## Ge2Mn2Y (space group I4/mmm)
r2SCAN meta-GGA results
G: 51 GPa
Young's modulus of elasticity: 128 GPa

## monoclinic OTi
r²SCAN+U results
G: 110 GPa
Young's modulus of elasticity: 275 GPa

## LiTlBr4 (space group P21/c)
r²SCAN+rVV10 results
G: 8 GPa
Young's modulus of elasticity: 20 GPa

## In2P2TeZn (space group Pmn2_1)
r²SCAN+rVV10 results
G: 31 GPa
Young's modulus of elasticity: 79 GPa

## wurtzite BP (space group P6_3mc)
r2SCAN meta-GGA results
G: 174 GPa
Young's modulus of elasticity: 389 GPa
experiment: BP (F-43m): shear modulus 136 GPa, Young's modulus 362 GPa (polycrystal, nanoindentation)

## AlCa2Ni6O14 (space group P2_1/m)
r2SCAN meta-GGA results
G: 49 GPa
Young's modulus of elasticity: 128 GPa

## Ge5Mn2Ti4 (space group Ibam)
r2SCAN meta-GGA results
G: 88 GPa
Young's modulus of elasticity: 212 GPa

## MoO4Sr2 (space group Cmce)
r²SCAN+U results
G: 54 GPa
Young's modulus of elasticity: 143 GPa

## Li6Mn9O32Rh7 (space group R-3m)
r²SCAN+U results
G: 63 GPa
Young's modulus of elasticity: 161 GPa

## Ca2FeSbO6 (space group P21/c)
r²SCAN+U results
G: 90 GPa
Young's modulus of elasticity: 231 GPa

## As4K4Ti2Zn (space group P-42m)
r2SCAN meta-GGA results
G: 17 GPa
Young's modulus of elasticity: 42 GPa

## TiFeCoSi (space group F-43m)
r2SCAN meta-GGA results
G: 128 GPa
Young's modulus of elasticity: 318 GPa

## Al6Na3Ni7O24 (space group Amm2)
r2SCAN meta-GGA results
G: 48 GPa
Young's modulus of elasticity: 121 GPa

## BaGeMgTe4 (space group I-4)
r²SCAN+rVV10 results
G: 14 GPa
Young's modulus of elasticity: 34 GPa

## MnMo4W3 (space group Im-3m)
r2SCAN meta-GGA results
G: 122 GPa
Young's modulus of elasticity: 318 GPa

## Fr2SrCaBi2 (space group Pmc21)
r²SCAN+rVV10 results
G: 12 GPa
Young's modulus of elasticity: 30.3 GPa

## O6RbU2 (space group P4mm)
r²SCAN+U results
G: 62 GPa
Young's modulus of elasticity: 164 GPa

## F6MgSi (space group P-31c)
r2SCAN meta-GGA results
G: 53 GPa
Young's modulus of elasticity: 129 GPa

## CuLiMgS4Si (space group I-4)
r2SCAN meta-GGA results
G: 25 GPa
Young's modulus of elasticity: 66 GPa

## CaLuAgTe3 (space group Pnma)
r²SCAN+rVV10 results
G: 20 GPa
Young's modulus of elasticity: 52 GPa

## Be6NP3 (space group Ia-3)
r2SCAN meta-GGA results
G: 78 GPa
Young's modulus of elasticity: 189 GPa

## O4PaY (space group I4_1/amd)
r2SCAN meta-GGA results
G: 88 GPa
Young's modulus of elasticity: 232 GPa

## CO2-I
r2SCAN meta-GGA results
G: 4 GPa
Young's modulus of elasticity: 11 GPa
experiment: Young's modulus 13.12 GPa (solid, 80 K)

## Ti2Mn2CoSn (space group P-3m1)
r2SCAN meta-GGA results
G: 57 GPa
Young's modulus of elasticity: 146 GPa

## Si4TiV (space group P6_422)
r2SCAN meta-GGA results
G: 149 GPa
Young's modulus of elasticity: 345 GPa

## B4WZr (space group P6/mmm)
r2SCAN meta-GGA results
G: 194.2 GPa
Young's modulus of elasticity: 476 GPa

## Fe5In3O12 (space group P63/mmc)
r²SCAN+U results
G: 75 GPa
Young's modulus of elasticity: 198 GPa

## HfO6Pb2Re (space group C2/m)
r2SCAN meta-GGA results
G: 73 GPa
Young's modulus of elasticity: 194 GPa

## MnTe2Y6 (space group P-62m)
r2SCAN meta-GGA results
G: 32 GPa
Young's modulus of elasticity: 81 GPa

## Co2Ge2PdPt (space group Amm2)
r2SCAN meta-GGA results
G: 34 GPa
Young's modulus of elasticity: 96 GPa

## Mg7V5O12 (space group Cm)
r²SCAN+U results
G: 122 GPa
Young's modulus of elasticity: 296 GPa

## GaSi3Th2 (space group Imm2)
r2SCAN meta-GGA results
G: 43.1 GPa
Young's modulus of elasticity: 114 GPa